Simulation summary

When InAsS₄ [I-4] is calculated with r2SCAN+rVV10, the volume is 25.3 Å³ per atom.

We ran HSE06 on SrPrScO4 [P212121] and found that its volume is 14.8 Å³ per atom.

When As₁₆S₁₇ [P2] is calculated with r2SCAN+rVV10, the volume is 26.2 Å³ per atom.

When Cu2Au6Ga [P42/mnm] is calculated with r²SCAN, the volume is 15.9 Å³ per atom.

We ran r²SCAN on Hf36ZnSi17C18 [P-6m2] and found that its volume is 15.5 Å³ per atom.

We ran r²SCAN on NbV [Pm-3m] and found that its volume is 16.1 Å³ per atom.

We ran r2SCAN+rVV10 on Ag8Hg3AuGe4Te8S8 [P1] and found that its volume is 26.2 Å³ per atom.

We ran r2SCAN+U on α-Cu₃V₂O₈ [P-1] and found that its volume is 11.9 Å³ per atom. Experiment gives it a volume of 11.98 Å³/atom (diffraction).

We ran r²SCAN on Sc₂CuSi [P2₁/m] and found that its volume is 18.1 Å³ per atom.

We ran r²SCAN on Ag₂₄OS₇F₈ [R3] and found that its volume is 17.7 Å³ per atom.

We ran r²SCAN on rock-salt TaC (treated as non-magnetic) and found that its volume is 11.1 Å³ per atom. Measurements on TaC (Fm-3m) find a volume of 11.04 Å³/atom (diffraction).

We ran r²SCAN on V₆RuGa [Pm-3] and found that its volume is 13.3 Å³ per atom.

When MgAu2Zn [Fm-3m] (no spin) is calculated with r²SCAN, the volume is 16.4 Å³ per atom.

We ran r²SCAN on La₄Ni₃Zn [Pmm2] and found that its volume is 24.0 Å³ per atom.

When Cu3Se2 [P-421m] is calculated with r²SCAN, the volume is 17.3 Å³ per atom. As measured, it has a volume of 17.56 Å³/atom (diffraction).

We ran r2SCAN+U on Pr2NiO4 [I4/mmm] and found that its volume is 13.2 Å³ per atom. In experiments on Pr2NiO4 (Cmce), the volume is 13.16 Å³/atom (diffraction).